AuInI4 (gold indium iodide) (C2/m, No. 12), P = 4 GPa | BLYP+D3 | V/N: 33 Å3/atom
ditantalum silicide (I4/mcm, No. 140), +1.5% isotropic strain within the (100) plane | PBEsol | V/N: 16 Å3/atom
intermetallic TiMoAl2 (P4/mmm, No. 123) | BLYP | V/N: 16 Å3/atom
Ta2NbW2C5 (tantalum niobium tungsten carbide) (C2/m, No. 12), -1.5% [001] uniaxial strain | r2SCAN | V/N: 11 Å3/atom
Al2Ga2N3Sb (Pm, No. 6), -2.25% isotropic strain within the (001) plane | PET-MAD-S 1.6 (machine-learned potential) | V/N: 14 Å3/atom
Au2ClBr (P4/mmm, No. 123) | PBE | V/N: 21 Å3/atom
In4NAs3 (Pmm2, No. 25), +1% isotropic strain within the (010) plane | LDA | V/N: 24 Å3/atom
AlGaAs2 (Ima2) | GFN1-xTB (tight binding) | V/N: 23 Å3/atom
SnGeO4 (P321) | rigid-ion Morse (force field) | V/N: 23 Å3/atom
rock-salt ZrN (Fm-3m), at 2 GPa | PBEsol | V/N: 12 Å3/atom; vs observed: ZrN (Fm-3m) at ambient pressure: volume 11.99 Å³/atom (diffraction)
VPtSe4 (P2/m) | PBE+D3(BJ) | V/N: 20 Å3/atom
CrCu2OF4 (Cmcm, No. 63) | PBE+U | V/N: 13 Å3/atom